Calculations on AlGa3N2Sb2 in Pmm2, no. 25 with PBEsol yield a mean atomic volume of 18 Å3/atom.

With PBEsol, we obtain for IrCdRbBr4Cl2 in C2, no. 5 ((100) plane strained biaxially by +3.6%) a computed direct gap Eg,dir of 1.896 eV.

With HSE12, we obtain for Ni6HfGe in P-6m2, no. 187 a density of states within about 0.2 eV of the Fermi energy of 0.249 states/eV per atom.

Calculations on CoYLa in Immm, no. 71 (pressure: 8 GPa) with r2SCAN-L yield a mean atomic volume of 23 Å3/atom.

Calculations on Sc2Pt3Zn in P-3m1 with SG4 yield a mean atomic volume of 16 Å3/atom.

Calculations on wurtzite magnesium selenide ((10-10) plane strained biaxially by -3%) with PBEsol+D3(BJ)+SOC yield a minimum optical phonon frequency ω_min at the Γ point (imaginary modes negative) of 47.55 cm⁻¹.

Calculations on CaMnCr4Se8 in F-43m (-1% uniaxial strain along [111]) with PBEsol+DMFT yield a largest long-lived d-shell local moment in the paramagnetic state of 4.793 μB and a largest instantaneous d-electron local moment of 4.816 μB.

Calculations on rocksaline MoMgN2 ((10-10) plane strained biaxially by +1.5%) with DD-r2SCANH yield a computed band gap Eg of 1.3 eV.

With PBEsol, we obtain for Al4CO4 (aluminium tetraoxycarbide) in Cmc2_1, no. 36 ((001) plane strained biaxially by -0.5%) a static relative permittivity of 6.

With LDA, we obtain for Si5C4Ge in I-4, no. 82 (remark: doubtful) a me* of 0.24 m_e.

With PBEsol, we obtain for ZnGaTa4C2 in P-6m2, no. 187 a minimum optical phonon frequency ω_min at the Γ point (imaginary modes negative) of 57.43 cm⁻¹, a phonon-induced electrical resistivity parallel to the basal plane at 300 K of 21.18 μΩ·cm, a c-axis resistivity due to electron-phonon scattering at 300 K of 70.88 μΩ·cm, an EPC constant λ of 0.341 and a conduction-electron mean free path at 300 K of 7.645 nm.

With SG4, we obtain for Al3CuNiPt in Amm2, no. 38 a density of states within about 0.2 eV of the Fermi energy of 0.328 states/eV per atom.

With HISS, we obtain for MgZn2STeSe in C2 a computed band gap Eg of 2.9 eV.

With BEEF-vdW, we obtain for VAsO5 (vanadium(V) oxide arsenate) in P4/nmm, no. 129 a me* of 3.31 m_e.

With PET-MAD-S 1.6 (machine-learned potential), we obtain for ZnPt2Hf in P4/mmm, no. 123 (remark: without LO-TO splitting) a highest-frequency Γ mode without LO–TO splitting of 185 cm⁻¹.

With PBEsol, we obtain for CdBeMg4Te6 in Cm, no. 8 an E_f of -0.7 eV/atom.

Calculations on In2Ga2SSe3 in R3m with r2SCAN0+SOC yield a computed band gap Eg of 2.2 eV.

With PBEsol, we obtain for CdS (cadmium monosulfide) in P4_2/mnm, no. 136 (remark: without LO-TO splitting) a highest-frequency Γ mode without LO–TO splitting of 312 cm⁻¹. Experiment gives CdS (F-43m) a highest zone-centre phonon of 246 cm⁻¹ (film, 4.1 nm, 100 K, in situ resonant Raman).

Calculations on CsHO in Cmc21 with PBEsol yield a relative permittivity εr (electronic contribution, averaged over directions) of 3.119 and a directionally averaged long-wavelength refractive index of 1.766.

Calculations on SnNi2La2 in Immm, no. 71 with HSE06 yield an E_f of -0.6 eV/atom.

With SevenNet-l3i5+D3(BJ) (machine-learned potential), we obtain for BiTeF in P3m1, no. 156 an E_f of -1.2 eV/atom.

Calculations on HgCs2GeSe4 in I-42m, no. 121 with r2SCAN50+SOC yield a computed band gap Eg of 4.7 eV.

With HSE03, we obtain for Fe3Co2Ni in P2/m (remark: doubtful: the cell isn't fully relaxed) a mean atomic volume of 12 Å3/atom.

Calculations on trigonal BaSi2 in P-3m1 with HSE06 yield a density of states within about 0.4 eV of the Fermi energy of 0.225 states/eV per atom.